SnGe2Se2Te (space group P3m1, #156) / PBE / lattice constant a: 4.147 Å / lattice constant c: 10.71 Å / density: 5.722 g/cm³ / mean distance to the nearest neighbour: 2.802 Å / shortest distance between two atoms: 2.722 Å
WN (tungsten mononitride) (space group P6_3mc, #186) / PBEsol / lattice constant a: 2.887 Å / lattice constant c: 6.399 Å / density: 14.22 g/cm³ / mean distance to the nearest neighbour: 1.986 Å / shortest distance between two atoms: 1.986 Å; vs experimental value: WN (phase not stated): density 15940 kg/m³
zirconium vanadium carbide (Zr3VC4) (space group Pm-3m, #221), Ti_V center, 1 of 4 replaced / PBEsol / lattice constant a: 4.566 Å / mean distance from the doped site to its 6 nearest neighbours: 2.317 Å / change in volume per atom: 0.568 %
YSc2N3 (space group P4/mmm), Se substituting for N (next to 6 Sc), 8.33% Se / r2SCAN / lattice constant a: 3.371 Å / lattice constant c: 14.08 Å / mean distance from the doped site to its 6 nearest neighbours: 2.434 Å / change in volume per atom: 5.523 %
scandium indium aluminum oxide (Sc2InAlO6) (space group R3, #146) / PBEsol / lattice constant a: 5.248 Å / lattice constant c: 13.81 Å
hafnium titanium nitride (HfTi3N4) (space group Pmmm, #47) / PBEsol / lattice constant a: 3.036 Å / lattice constant b: 4.297 Å / lattice constant c: 6.067 Å
manganese aluminum telluride (MnAl2Te4) (space group I-42m, #121), Pb_Al center, 1 of 8 replaced / PBE / lattice constant a: 6.053 Å / lattice constant c: 12.59 Å / mean distance from the doped site to its 4 nearest neighbours: 3.005 Å / change in volume per atom: 2.439 %
titanium niobium oxide (TiNbO4) (space group P2_1/c, #14) / PBE / lattice constant a: 5.631 Å / lattice constant b: 4.769 Å / lattice constant c: 5.650 Å / density: 4.968 g/cm³ / mean distance to the nearest neighbour: 2.004 Å / β of the conventional cell: 115.6 °
YSc2InN4 (space group I-4m2), Si substituting for N (next to 2 In, 3 Sc and 1 Y), 1 in 16 / PBE / lattice constant a: 4.681 Å / lattice constant c: 9.901 Å / mean distance from the doped site to its 6 nearest neighbours: 2.598 Å / change in volume per atom: 6.121 %
MoSeS (molybdenum sulfide selenide) (space group P-3m1, #164) / r2SCAN+D3(BJ) / lattice constant a: 3.233 Å / lattice constant c: 25.34 Å
aluminum gallium nitride (AlGa2N3) (space group Cmc2_1, #36), O_N center (next to 2 Al and 2 Ga), 5.56% O-doped / PBEsol / lattice constant a: 9.509 Å / lattice constant b: 5.482 Å / lattice constant c: 5.151 Å / mean distance from the doped site to its 4 nearest neighbours: 1.993 Å / change in volume per atom: 1.179 %
ZnO (space group F-43m) / PBEsol / lattice constant a: 4.559 Å; vs experimental value: a = 4.47 Å (zinc-blende)
indium gallium aluminum phosphide (In2GaAl2P5) (space group R3m, #160), Ge_In center (site 1 of 2), 1 of 8 replaced / PBEsol / lattice constant a: 3.972 Å / lattice constant c: 48.44 Å / mean distance from the doped site to its 4 nearest neighbours: 2.371 Å / change in volume per atom: -1.015 %
intermetallic CoPd (space group R-3m, #166) / PBEsol / lattice constant a: 2.639 Å / lattice constant c: 12.67 Å / density: 10.78 g/cm³ / mean distance to the nearest neighbour: 2.604 Å / mean distance from Co to its 12 nearest neighbours: 2.622 Å
PdTeSe (space group P3m1) / r2SCAN / lattice constant a: 3.923 Å / lattice constant c: 5.075 Å / density: 7.686 g/cm³ / mean distance to the nearest neighbour: 2.617 Å / shortest distance between two atoms: 2.594 Å
stannite HgCu2SiTe4, Ga_Si center, 1 of 4 replaced / r2SCAN / lattice constant a: 6.133 Å / lattice constant c: 11.97 Å / mean distance from the doped site to its 4 nearest neighbours: 2.624 Å / change in volume per atom: 0.356 %
Y4Sc2In2SN7 (space group I4mm), middle pair / r2SCAN / lattice constant a: 6.869 Å / lattice constant c: 19.35 Å / shortest distance between the two S atoms: 4.816 Å
GaAl3O6 (space group R3), Sn substituting for Al (site 1 of 3), 1 in 12 / PBEsol / lattice constant a: 4.900 Å / lattice constant c: 13.26 Å / mean distance from the doped site to its 6 nearest neighbours: 2.167 Å / change in volume per atom: 3.876 %
HfNI (space group R-3m) / r2SCAN+D3(BJ) / lattice constant a: 3.679 Å / lattice constant c: 31.48 Å; vs experimental value: a = 3.689, c = 31.329 Å (single crystal, single-crystal X-ray diffraction)
Sb2STe2 (space group P1, #1), Ge_Sb center (site 4 of 6), 1 of 12 replaced / PBE+D3(BJ) / lattice constant a: 4.090 Å / lattice constant b: 10.09 Å / lattice constant c: 10.92 Å / mean distance from the doped site to its nearest neighbour: 2.459 Å / change in volume per atom: -1.757 %
hafnium tin sulfide (HfSnS4) (space group Pc, #7) / PBEsol / lattice constant a: 5.956 Å / lattice constant b: 6.290 Å / lattice constant c: 6.349 Å / density: 5.949 g/cm³ / mean distance to the nearest neighbour: 2.533 Å / β of the conventional cell: 93.00 °
A15 trichromium silicide, Ga_Si center, 12.5% Ga-doped / PBE / lattice constant a: 4.520 Å / mean distance from the doped site to its 12 nearest neighbours: 2.555 Å / change in volume per atom: 0.643 %
Si5C4Ge (space group Cm, #8) / r2SCAN / lattice constant a: 10.77 Å / lattice constant b: 3.172 Å / lattice constant c: 8.001 Å
TiTaC2 (space group R-3m) / r2SCAN / lattice constant a: 3.118 Å / lattice constant c: 15.23 Å
Al2PAs (space group R3m, #160), Se_P center, 1 of 7 replaced / PBEsol / lattice constant a: 3.947 Å / lattice constant c: 19.35 Å / mean distance from the doped site to its 4 nearest neighbours: 2.547 Å / change in volume per atom: 0.456 %
W2SSe3 (space group P3m1), Br substituting for S, 1 in 4 / PBE+D3(BJ) / lattice constant a: 3.251 Å / lattice constant c: 12.71 Å / mean distance from the doped site to its 3 nearest neighbours: 2.630 Å / change in volume per atom: 0.906 %
GeSi2 (space group P-3m1, #164) / PBEsol / lattice constant a: 3.905 Å / lattice constant c: 9.540 Å
HfPdNi2Ge2 (space group P4mm) / PBEsol / lattice constant a: 3.730 Å / lattice constant c: 6.225 Å
MoWGe2Si2 (space group Amm2, #38) / r2SCAN / lattice constant a: 4.616 Å / lattice constant b: 4.621 Å / lattice constant c: 7.993 Å
gallium indium oxide (GaInO3) (space group R-3, #148) / PBEsol / lattice constant a: 5.236 Å / lattice constant c: 14.11 Å / density: 6.917 g/cm³ / mean distance to the nearest neighbour: 1.987 Å / mean distance from In to its 6 nearest neighbours: 2.192 Å
TiSe (titanium monoselenide) (space group P6_3/mmc, #194) / PBEsol / lattice constant a: 3.358 Å / lattice constant c: 6.754 Å; vs experimental value: a = 3.572, c = 6.205 Å (NiAs type)
lanthanum iridium silicide (LaIrSi3) (space group I4mm, #107) / PBEsol / lattice constant a: 4.256 Å / lattice constant c: 9.817 Å / density: 7.757 g/cm³ / mean distance to the nearest neighbour: 2.526 Å / shortest distance between two atoms: 2.368 Å; vs experimental value: a = 4.278, c = 9.83 Å (diffraction)